First-principles data

When SrPbP (P4/nmm, No. 129) is calculated with HSE12s, the volume per atom is 30 Å3/atom.
When TaCoGe (P6₃mc, No. 186) is calculated with r²SCAN, the volume per atom is 14 Å3/atom.
When BaTaN₃ (Cmcm, No. 63) is calculated with PBEsol, the volume per atom is 17 Å3/atom.
We ran PBEsol on Tl2H2I3Br (Fmm2) and found that its volume per atom is 31 Å3/atom.
When LiCdPTe₄ (I4̄, No. 82) (uniaxial [110] strain of -0.8%) is calculated with PBEsol, the volume per atom is 32 Å3/atom.
We ran MACE-MPA-0 (machine-learned potential) on Sc₂O₂ClBr (P4mm, No. 99) and found that its volume per atom is 19 Å3/atom.
We ran PBEsol on In₂Ga₂PNAs₂ (Pm, No. 6) and found that its volume per atom is 21 Å3/atom.
We ran PBEsol on Na₂TeO₄ (I4/mmm, No. 139) and found that its volume per atom is 13 Å3/atom. When Na2TeO4 (Pbcn) is measured, the volume is 13.22 Å³/atom (diffraction).
We ran LDA on MgSrPdAg (R3m, No. 160) and found that its volume per atom is 23 Å3/atom.
We ran HSE12s on ScZrSiGeAs₂ (Pmm2, No. 25) and found that its volume per atom is 18 Å3/atom.
When CaPbTi₂O₆ (Pmm2, No. 25) is calculated with PBEsol, the volume per atom is 13 Å3/atom.
When ZrGeO₄ (Cmmm, No. 65) (biaxial ε∥ = -1.5%, (010) plane) is calculated with mBEEF, the volume per atom is 11 Å3/atom. When unstrained ZrGeO4 (I41/a) is measured, the volume is 10.41 Å³/atom (diffraction).